Computed values

AlIn$_2$SbAs$_2$ (space group I$\bar{4}$m2, no. 119), neutral aluminum-on-antimony antisite defect ($\mathrm{Al_{Sb}}$), biaxially strained by -3% in the (001) plane (ordered-cell indices), supercell of 30 atoms, chemical potentials of the pure elements by PBEsol (remark: doubtful: it includes the strain energy of another functional's geometry) => defect formation energy 1.24 eV
TiTlCsF$_6$ (space group P3m1, no. 156) by PBEsol => density 5.195 g/cm³, mean distance to the closest neighbouring atom 2.113 Å, lattice parameter along the a axis 6.021 Å, lattice parameter c 5.082 Å, average distance from Tl to its 12 nearest neighbors 3.104 Å, average distance from Cs to its 12 nearest neighbors 3.137 Å
ordered SnS$_{0.5}$Se$_{0.5}$ (space group Pmn2$_1$, no. 31), (100) surface, 4.1-Å-thick slab by PBE => specific surface energy 0.19 J/m2
Si$_5$C (space group P3m1, no. 156), nitrogen on the carbon site ($\mathrm{N_{C}}$), 1 in every 4 substituted by GFN1-xTB (tight binding) => density of states within about 0.4 eV of the Fermi energy 0.164 states/eV per atom
ordered LaZn$_{0.5}$Hg$_{0.5}$ (space group Fm$\bar{3}$m, no. 225) by PBE => formation energy -0.39 eV/atom
BaSrBi (space group Imm2), (010) surface, 5.3 Å film by PET-MAD-S 1.6 (machine-learned potential) => specific surface energy 0.36 J/m2
Ti, (10$\bar{1}$0)-oriented slab, about 13 Å thick, with niobium in place of the outermost titanium by PBE => workfunction 4.04 eV
InGaSe2 (space group R3m), sheet, 2 layers by HSE06@PBE (remark: doubtful) => conduction band minimum below the vacuum level 4.11 eV
cubic Na$_3$SbSe$_4$ (space group I$\bar{4}$3m, no. 217) by PBE => mean atomic volume 27.1 A^3/atom [experiment: volume 26.38 Å³/atom (diffraction)]
HfZrO4 (space group P21/m), neutral Hf vacancy, 24-atom cell by PBE => highest spin magnetic moment among all atomic sites 0.588 μB
Sb, (10$\bar{1}$1)-oriented slab, about 11 Å thick, with arsenic in place of the outermost antimony by PBE (remark: doubtful: a label or description may not fit the structure that was computed) => workfunction 5.03 eV
antifluorite Na$_2$O, (111) surface, 12.8-Å-thick slab by HSE06@PBE => conduction band minimum below the vacuum level 1.32 eV
ordered CsCl$_{0.5}$I$_{0.5}$ (space group R$\bar{3}$m, no. 166), (11$\bar{2}$0) surface, 10.0-Å-thick slab by MACE-MPA-0 (machine-learned potential) => specific surface energy 0.20 J/m2
ZrTaSe2Te2 (space group P2/m) by r²SCAN => density of states within about 0.4 eV of the Fermi energy 0.447 states/eV per atom
TiNi3-type Pd$_3$Th (space group P6$_3$/mmc, no. 194) by optB88-vdW (remark: doubtful: it includes the strain energy of another functional's geometry) => formation energy -0.96 eV/atom [experiment: formation enthalpy -344.4 kJ/mol (high-temperature direct synthesis calorimetry)]
Si3CGe2 (space group Imm2), P substituting for Ge, 25% P by LAK => density of states within about 0.4 eV of the Fermi energy 0.132 states/eV per atom